Formula & Space group & measured & Method & G [GPa] & Modulus of elasticity [GPa] \\
\hline
Y₂Zr₂N₃ (yttrium zirconium nitride) & R3̄m, no. 166 & - & r2SCAN meta-GGA & 52 & 140 \\
KNF₅ & P1̄, no. 2 & - & r2SCAN meta-GGA & 4 & 10 \\
ThCr2Si2-type LaPd₂As₂ & - & - & r2SCAN meta-GGA & 41 & 109 \\
MnFe₅Ge₃ (manganese iron germanide) & P3̄1m, no. 162 & - & r2SCAN meta-GGA & 29 & 80 \\
RuPt15B16 & Cm & - & r2SCAN meta-GGA & 53 & 147 \\
Na₄SiO₄ & P1̄, no. 2 & - & r2SCAN+rVV10 & 36 & 91 \\
Ta₂V₃C₄ (tantalum vanadium carbide) & C2/m, no. 12 & - & r2SCAN meta-GGA & 166 & 412 \\
RhAs2 & P21/c & - & r2SCAN+rVV10 & 93 & 232 \\
Mg₁₆Hf₇TcO₃₂ (magnesium hafnium technetium oxide) & C2/m, no. 12 & - & r2SCAN meta-GGA & 64 & 167 \\
Bi2O2Te & I4/mmm & - & r2SCAN+rVV10 & 39 & 102 \\
orthorhombic SrHfO₃ & Pnma, no. 62 & shear modulus 87.9 GPa (orthorhombic perovskite, ceramic, 298 K, 91% dense, ultrasonic pulse-echo), Young's modulus 219.8 GPa (polycrystal) & r2SCAN meta-GGA & 97 & 243 \\
Ba3SiS5 & Pnma & - & r2SCAN meta-GGA & 23 & 58 \\
MgZr₄N₅ (magnesium zirconium nitride) & I4/m, no. 87 & - & r2SCAN meta-GGA & 167 & 408 \\
LiSrAl₃N₄ (lithium strontium aluminum nitride) & P1̄, no. 2 & - & r2SCAN meta-GGA & 99 & 239 \\
Na₂O (sodium oxide) & Fm3̄m, no. 225 & - & r2SCAN meta-GGA & 35 & 85 \\
TiPt₅Si (titanium platinum silicide) & P4/mmm, no. 123 & - & r2SCAN meta-GGA & 104 & 273 \\
TiPo & P6₃/mmc, no. 194 & - & r2SCAN meta-GGA & 28 & 72 \\
B1 NdSe & - & - & r2SCAN+rVV10 & 34 & 90 \\
CaMg₈Zn₁₅S₂₄ (calcium magnesium zinc sulfide) & P1, no. 1 & - & r2SCAN meta-GGA & 26 & 69 \\
LaAl₂Ge₂ (lanthanum aluminum germanide) & P3̄m1, no. 164 & - & r2SCAN+rVV10 & 39 & 101 \\
SrV2O6 & Pnma & - & r2SCAN meta-GGA & 45 & 116 \\
TlSn2Br5 & I4/mcm & - & r2SCAN+rVV10 & 11 & 28 \\
CaHf₄N₅ (calcium hafnium nitride) & R3̄m, no. 166 & - & r2SCAN meta-GGA & 155 & 381 \\
Cs₃ScSe₃ (cesium scandium selenide) & C2/m, no. 12 & - & r2SCAN meta-GGA & 5 & 14 \\
RbCdGeAs₂ & P1̄, no. 2 & - & r2SCAN+rVV10 & 18 & 46 \\
SrLaCuSe3 & Pnma & - & r2SCAN meta-GGA & 30 & 76 \\
Y₂AgTl intermetallic & Fm3̄m, no. 225 & - & r2SCAN meta-GGA & 31 & 80 \\
Y₆BiSe₄ (yttrium bismuth selenide) & Cmcm, no. 63 & - & r2SCAN+rVV10 & 36 & 94 \\
IrPt₈Ga₇Sn₈ intermetallic & F4̄3m, no. 216 & - & r2SCAN meta-GGA & 21 & 60 \\
brucite-type Mn(OH)₂ & - & - & r2SCAN+U+rVV10 & 33 & 83 \\
GeSiTe₃ & P1̄, no. 2 & - & r2SCAN+rVV10 & 6 & 16 \\
Bi₃TeS₆ & P1̄, no. 2 & - & r2SCAN+rVV10 & 12 & 30 \\